DFT results

formula	space group	case	theory	remark	result	measured
Co1 Pt1 Se4	P2/m	two-dimensional crystal, 2L	rVV10	-	density of states within about 0.2 eV of the Fermi level 0.740 states/eV per atom	-
CaV2O6	C2/m	-	HSE06	-	energy of formation -2.73 eV per atom	formation enthalpy -2329 kJ/mol, or -2.682 eV/atom (298 K, Kubaschewski's thermochemical tables)
RbCrI3	C2/m	(100) surface, 13.6 Å film	HSE12	doubtful: the cell's symmetry or starting geometry may have kept it from a lower structure	ionization potential 4.83 eV	-
Cu3 O4 Sn1	I4mm	-	rev-vdW-DF2	-	net moment 0.09 μB per atom	-
Rh2 Sn3	P6_3/mmc	-	r2SCAN	-	calculated band gap 0.00 eV	-
Ag1 W5	Cmmm	(100) surface, slab thickness = 9.1 Å	r2SCAN	-	work function 4.93 eV	-
Au5 In1	P2/m	(110) surface, slab thickness = 5.7 Å	r2SCAN+D3(BJ)+SOC	doubtful: the cells may differ in a second way, such as a distortion that only some of them made, so their differences needn't come from the stated change	work function 4.86 eV	-
SrLaO4	Cm	(010) surface, 10.1 Å film	BLYP	doubtful: it includes the strain energy of another functional's geometry	surface energy 0.71 J/m²	-